Mn2Pt10AsP [I4/mmm] (spins ferromagnetic) was studied in TPSS, where its density of states N(E) averaged over approximately E$_F$ ± 0.4 eV equals 0.464 states/eV per atom, its spin polarization P close to the Fermi level equals 32.13 % and its max. atomic spin moment m$_s$ equals 3.922 μB.

L12-ordered Fe$_3$Pt was studied in PET-OMat-S (machine-learned potential), where its C$_{44}$ equals 68.49 GPa, its Poisson's ratio from the Hill-averaged bulk and shear moduli equals 0.367, its longitudinal sound velocity v$_l$ (polycrystalline) equals 4.008 km s⁻¹, its aggregate shear-wave velocity V$_S$ equals 1.836 km s⁻¹ and its Debye characteristic temperature from elastic data equals 261.6 K.

Within r2SCAN, the iridium germanide IrGe [#62] is found to have a density of states N(E) averaged over approximately E$_F$ ± 0.2 eV of 0.510 states/eV per atom.

the manganese boride MnB$_2$ [#191] (uniaxial ε_[0001] = +2.4%, ε$_⊥$ = 0) was studied in r2SCAN, where its density of states N(E) averaged over approximately E$_F$ ± 0.4 eV equals 0.151 states/eV per atom, its max. atomic spin moment m$_s$ equals 3.098 μB, its m$_L$ (most magnetic element) equals 0.004 μB, its strain energy equals 4.130 meV per atom and its uniaxial stress σ (positive in tension) equals 6.710 GPa. When unstrained MnB2 (P6/mmm) is measured, the ordered moment is 2.6 μB (powder, for Mn, neutron diffraction).

Within SCAN, the vanadium tungsten manganese germanide VWMnGe [#216] (remark: not the ground state; doubtful) is found to have a formation enthalpy of 0.08 eV atom⁻¹.

Within PBEsol, Cu2GaAlSe4 [Aem2] (+2.4% biaxial strain in the (001) plane) is found to have an atomic volume of 22.0 Å³/atom.

Within HSE06, the Mn-Fe-Hf-Ga compound MnFeHfGa$_2$ [#119] (cell parameters taken from MnFeHfSi$_2$) (remark: doubtful: it relaxed to a cell whose proportions differ from the given one's by over 8%) is found to have a magnetic moment per atom of 1.24 μ_B/atom.

Within Stillinger-Weber (force field), Hg$_4$ZnSeTe$_4$ [#119] (biaxially strained by -2% in the (001) plane) is found to have a strain energy of 4.473 meV per atom and an average in-plane stress (σ$_{xx}$ + σ$_{yy}$)/2 (tensile > 0) of -1.125 GPa.

Within r2SCAN, Fe4Pt5Ni [P4/mmm] (at 1.5 GPa) is found to have a magnetic moment per atom of 1.54 μ_B/atom.

CGa$_4$Cl$_6$O [#160] was studied in optB86b-vdW, where its electron effective mass equals 1.26 m0.

Within HSEsol, the cobalt magnesium aluminum silicide Co$_6$Mg$_3$Al$_2$Si [#71] (P = 4.5 GPa) is found to have an atomic volume of 11.1 Å³/atom.

Within PET-MAD-S 1.6 (machine-learned potential), the In-Hf-Rh compound In$_3$HfRh$_8$ [#156] is found to have an atomic volume of 16.2 Å³/atom.